First-principles data

pyrochlore Ca2O7Sb2 | r2SCAN meta-GGA | bulk elastic modulus 164 GPa [expt.: Ca2O7Sb2 (Imma): bulk modulus = 154.6 GPa (295 K, high-pressure X-ray diffraction to 9.23 GPa)]
B4MgOs3 [Cmcm] | r2SCAN meta-GGA | bulk elastic modulus 290 GPa